Computed values

## half-Heusler LiNZn
PET-MAD-S 1.6 (machine-learned potential) results
average volume per atom: 10 Å³/atom
expt.: volume = 9.67 Å³/atom (diffraction)

## β-I2Pt
GGA-PBEsol results
minimum distance between any two atoms: 2.589 Å

## BiSbSeTe2 (R3m, #160), freestanding sheet, 1-layer slab
PBE+D3 results
remark: doubtful
EA: 4.3 eV

## Ag3Cu3Sn2 (Pmm2, #25)
MACE-MPA-0 (machine-learned potential) results
shear modulus (VRH average): 22.30 GPa
VRH-averaged elastic modulus E: 61.17 GPa

## Ga2InN3(010) surface (Imm2, #44), slab thickness = 10.0 Å
GGA-PBE results
surface formation energy: 1.6 J/m²

## Ge3Si (P3m1), Mn substituting for Si (site 2 of 2), 1 in 8
LDA results
remark: doubtful: it includes the strain energy of another functional's geometry
substitutional energy: 2.2 eV

## rutile-type O2Zr(001) surface, slab thickness = 6.5 Å
GGA-PBE results
remark: doubtful: it includes the strain energy of another functional's geometry
surface formation energy: 1.3 J/m²
expt.: O2Zr (monoclinic, P21/c): mean surface energy = 1.9 J/m² (surface enthalpy, derived from experimental data)

## alpha-OSn, freestanding sheet, 2-layer-thick film
vdW-DF-cx results
EA: 3.4 eV
expt.: OSn (P4/nmm): electron affinity = 3.8 eV (printed film about 4 nm thick, UPS)

## CoSBr (Pmmn)
rVV10 results
average volume per atom: 20 Å³/atom

## IrSn2(111) surface (Fm-3m, #225), slab thickness = 7.3 Å
GGA-PBEsol results
⟨d_NN⟩: 2.720 Å
film thickness t from the outermost nuclear positions: 5.417 Å
minimum distance between any two atoms: 2.704 Å

## InGaSSe (P63mc)
LDA results
calculated E_gap: 0.8 eV

## AuK3O (Pm-3m, #221)
PW91 results
average volume per atom: 30 Å³/atom
expt.: volume = 28.78 Å³/atom (diffraction)

## wurtzite AlN (P63mc), C substituting for N, under -0.5% of biaxial strain in the (0001) plane, 25% C
r2SCAN+D3(BJ) results
remark: doubtful
total spin moment per cell: 0.234 μ_B
max. atomic spin moment m_s: 0.077 μ_B

## Ga2SeTe (R3m, #160), freestanding sheet, 2-layer-thick film
rVV10 results
remark: doubtful
ionization potential: 4.9 eV

## Al4Ba (I4/mmm, #139), neutral aluminum self-interstitial (Al_i), 25 atoms/cell
PBE+D4 results
DOS near E_F (about ±0.4 eV): 0.356 states/eV per atom

## Al4SSe2Te (P3m1, #156)
LDA results
ΔH_f: -0.7 eV/atom

## Mg2LaTaO6 (R-3), (11-20) surface, 5.6 Å film
GGA-PBEsol results
calculated smallest direct gap: 3.451 eV

## S4TaW, freestanding sheet
MS2 results
DOS near E_F (about ±0.4 eV): 0.418 states/eV per atom

## PtSn2, (111)-cut slab, approximately 11 Å thick, with Ag on the outermost Sn sites
GGA-PBE results
vacuum work function: 4.3 eV

## AlAsGaSb(11-20) surface (P3m1, #156), slab thickness = 6.3 Å
GGA-PBEsol results
ionization potential: 5.1 eV

## Co3O4 (I41/amd, #141), neutral oxygen vacancy (VO), 28-atom supercell, Co-rich conditions
GGA-PBE results
remark: doubtful: the cells may be in different spin or electronic states, so their differences needn't come from the stated change
E_form: -1.3 eV

## MoTi(010) surface (Cmmm, #65), slab thickness = 6.9 Å
r²SCAN results
DOS near E_F (about ±0.2 eV): 1.174 states/eV per atom

## OSTi2(010) surface (Imm2, #44), slab thickness = 9.2 Å
GGA-PBEsol results
⟨d_NN⟩: 2.118 Å
film thickness t from the outermost nuclear positions: 7.488 Å
minimum distance between any two atoms: 1.925 Å

## Hg3S4Zn (P-43m, #215)
Stillinger-Weber (force field) results
average volume per atom: 24 Å³/atom